Computed values

tetragonal CaBaF$_4$ in I4$_1$/amd, lattice parameters set to SrCaF$_4$ values / optB86b-vdW / calculated electronic band gap: 7.05 eV
InRhPdZn in F-43m, on the lattice of CdRhPdZn / DFT-HSE06 / calculated electronic band gap: 0.00 eV
tetragonal Zn$_2$SSe in P$\bar{4}$m2 / evGW@r2SCAN / calculated electronic band gap: 3.34 eV
monoclinic PbSnMg$_2$S$_2$Se$_2$ in Cm, ε_[001] = -1%, uniaxial / r2SCAN+rVV10+SOC / calculated electronic band gap: 1.06 eV
tetragonal LiNaKAsS$_4$ in I$\bar{4}$ / DFT-HSE06 / calculated electronic band gap: 3.28 eV
Ga4P2AsSb in P3m1, -2% uniaxial strain along [1-100] / DFT-HSE06 / calculated electronic band gap: 0.23 eV
rhombohedral GaLiSSe in R3m / HSE06+D3(BJ) / calculated electronic band gap: 0.38 eV
orthorhombic MoWTaNb in Pmmm / HSEsol / calculated electronic band gap: 0.00 eV
monoclinic SnLi$_2$Rb$_2$O$_4$ in C2/m / DFT-HSE06 / calculated electronic band gap: 4.30 eV
Ag2ZnGeS2Se2 in Fmm2 / EV93 / calculated electronic band gap: 0.58 eV
trigonal TiZrHfSe$_6$ in P312, under 1.5 GPa / rVV10 / calculated electronic band gap: 0.00 eV
trigonal In$_3$As$_2$ in P$\bar{3}$m1 / LDA (VWN) / calculated electronic band gap: 0.00 eV
tetragonal ZnZr$_4$Hf in P4/mmm / DFT-r2SCAN / calculated electronic band gap: 0.00 eV
cubic AlPtRhMn in F$\bar{4}$3m / DFT-HSE06 / calculated electronic band gap: 0.00 eV
tetragonal Al$_3$Cu$_4$Ti in P4/mmm / DFT-HSE06 / calculated electronic band gap: 0.00 eV
NiSi2 in Pnnm / DFT-HSE06 / calculated electronic band gap: 0.00 eV
rhombohedral HGaO$_2$ in R3m / Hartree-Fock / calculated electronic band gap: 14.56 eV; vs expt.: HGaO2 (Pnma): band gap = 4.9 eV (nanostructure, UV-vis absorption)
triclinic Ti$_2$Hf$_2$Se$_5$S$_3$ in P1 / DFT-HSE06 / calculated electronic band gap: 0.67 eV
W2Ta2C3 in C2/m / DFT-HSE06 / calculated electronic band gap: 0.00 eV
trigonal MoZr$_2$ in P$\bar{3}$m1 / DFT-HSE06 / calculated electronic band gap: 0.00 eV
orthorhombic Al$_2$GaAs$_3$ in Imm2, under 1 GPa / SCAN / calculated electronic band gap: 1.70 eV
rhombohedral Au$_3$Ca$_2$Si in R$\bar{3}$m / DFT (LDA) / calculated electronic band gap: 0.00 eV
tetragonal NbTiLa$_2$Ge$_2$ in P$\bar{4}$m2, ε$_{biax}$ = +2% in the (001) plane, all other strains zero / HISS / calculated electronic band gap: 0.00 eV
BaGa2Te4 in P4/nbm / DFT-r2SCAN / calculated electronic band gap: 0.89 eV